C4H11NO4 (P21): theory against experiment

Volume
- calculated, r2SCAN+rVV10: 7.39 Å³/atom
- lab: 7.71 Å³/atom (103 K, diffraction)